DFT (r2SCAN) run on AgAuAl2O4 (P-6m2), 10 GPa finished: cell volume per atom = 11 Å^3/atom
SOGGA11 run on In2AlGa3P6 (P1) finished: cell volume per atom = 22 Å^3/atom
DFT (r2SCAN) run on LaNi2P2 (I4/mmm) (remark: doubtful: it relaxed to a cell whose proportions differ from the given one's by over 8%) finished: cell volume per atom = 16 Å^3/atom; vs lab value: volume 15.47 Å³/atom (diffraction)
PET-OMAD-S (machine-learned potential) run on Ta3Ir (Pm-3n) finished: cell volume per atom = 17 Å^3/atom
rSCAN run on NaBiSe2 (R3m) finished: cell volume per atom = 27 Å^3/atom
Tersoff (force field) run on beta-BeO, +0.5% [001] uniaxial strain finished: cell volume per atom = 8 Å^3/atom; vs lab value: unstrained BeO (P42/mnm): volume 6.97 Å³/atom (diffraction)
r2SCAN+SOC run on PdTl2F6 (Fm-3m) finished: cell volume per atom = 17 Å^3/atom
DFT (r2SCAN) run on RhPt3 (P4/mmm) finished: cell volume per atom = 15 Å^3/atom